DFT results

[r2SCAN meta-GGA] K4ThO4 (space group C2/m): volume = 20.9 Å³ per atom
[r²SCAN+rVV10] ErUPt6 (space group P4/mmm): volume = 17.1 Å³ per atom
[r²SCAN+rVV10] PrCdPO (space group R-3m): volume = 19.8 Å³ per atom
[r2SCAN meta-GGA] SrAg4Cd (space group Cmmm): volume = 22.2 Å³ per atom
[r²SCAN+U] FeV2O6 (space group C2/m): volume = 11.3 Å³ per atom
[r2SCAN meta-GGA] La2In3Sn3 (space group Pmmm): volume = 27.4 Å³ per atom
[GGA-PBEsol] Y6As5 (space group C2/m): volume = 25.4 Å³ per atom
[HSE06 hybrid DFT] ordered CuInSe0.5S1.5 (space group C2): volume = 22.3 Å³ per atom
[r²SCAN+rVV10] CaHg2Cd (space group Fm-3m): volume = 23.0 Å³ per atom
[r²SCAN+rVV10] ordered Mg0.8Cd0.2Se (space group P3m1): volume = 26.5 Å³ per atom
[r2SCAN meta-GGA] LaIn3 (space group Pm-3m), no spin: volume = 27.1 Å³ per atom
[r2SCAN meta-GGA] divanadium carbide (V2C) (space group P-3m1): volume = 10.8 Å³ per atom [measured: V2C (Pbcn): volume 10.99 Å³/atom (diffraction)]
[r2SCAN meta-GGA] copper(II) sulfide (CuS) (space group R-3m), nonmagnetic calculation: volume = 17.2 Å³ per atom [measured: CuS (P63/mmc): volume 16.96 Å³/atom (295 K, diffraction)]
[r²SCAN+U] MgCd2(PO4)2 (space group P-1): volume = 12.9 Å³ per atom
[r2SCAN meta-GGA] YGa6 (space group P4/nbm): volume = 18.9 Å³ per atom [measured: volume 19.07 Å³/atom (diffraction)]
[r²SCAN+rVV10] Zr3GeO8 (space group I-42m): volume = 10.9 Å³ per atom [measured: volume 10.91 Å³/atom (diffraction)]
[r2SCAN meta-GGA] Co2Pt (space group Pnma): volume = 12.5 Å³ per atom
[r2SCAN meta-GGA] florenskyite (TiFeP): volume = 12.6 Å³ per atom
[r2SCAN meta-GGA] AsN9 (space group P2_1/c): volume = 14.8 Å³ per atom
[r2SCAN meta-GGA] Hg2ZnSe3 (space group Imm2): volume = 27.0 Å³ per atom
[r²SCAN+rVV10] ZnAlON (space group Pmc2_1): volume = 10.9 Å³ per atom
[r2SCAN meta-GGA] Y3BiO7 (space group Cmcm): volume = 13.8 Å³ per atom
[r2SCAN meta-GGA] Nb4Ni3 (space group P6/mmm): volume = 14.6 Å³ per atom
[r2SCAN meta-GGA] ordered Ga1.5Al0.5O3 (space group P-1): volume = 10.2 Å³ per atom